Formula & Space group & Case & Functional & Remark & Result & experiment \\
\hline
InGaAs2 & P3m1 & neutral Ga-on-In antisite, 36-atom cell, from the pure elements & PBEsol & - & defect formation energy -0.3 eV & - \\
chalcopyrite CuAlSe2 & I-42d & - & PBEsol & - & volume per atom 21 Å³ per atom & volume = 21.54 Å³/atom (diffraction) \\
ordered Cd0.75Hg0.25Te & Cm & (010) surface, thickness t = 9.2 Å & PBEsol & - & average distance from each atom to its closest neighbor 2.768 Å; film thickness (nucleus to nucleus) 7.345 Å; smallest interatomic separation 2.749 Å & - \\
H-phase Ti2AlN & - & - & r²SCAN & - & DOS within ~0.4 eV of EF 0.424 states/eV per atom & - \\
2H-WTe2 & P63/mmc & sheet, 2 layers & HSE06@PBE & - & calculated band-gap energy 1.3 eV & WTe2 (1T', 6-layer polytype): band gap = 0.06 eV (quantum spin Hall monolayer on bilayer graphene/6H-SiC, scanning tunneling spectroscopy) \\
LiB3C3 & Amm2 & - & PBEsol & - & b 7.910 Å; lattice constant c 4.776 Å & - \\
WMoN2 & P3m1 & (11-20) surface, 4.3 Å film & PBE & - & E_vac − EF 3.4 eV & - \\
HfZrBr4Cl4 & P2 & - & r²SCAN & doubtful: it includes the strain energy of another functional's geometry & formation energy per atom -1.9 eV atom⁻¹ & - \\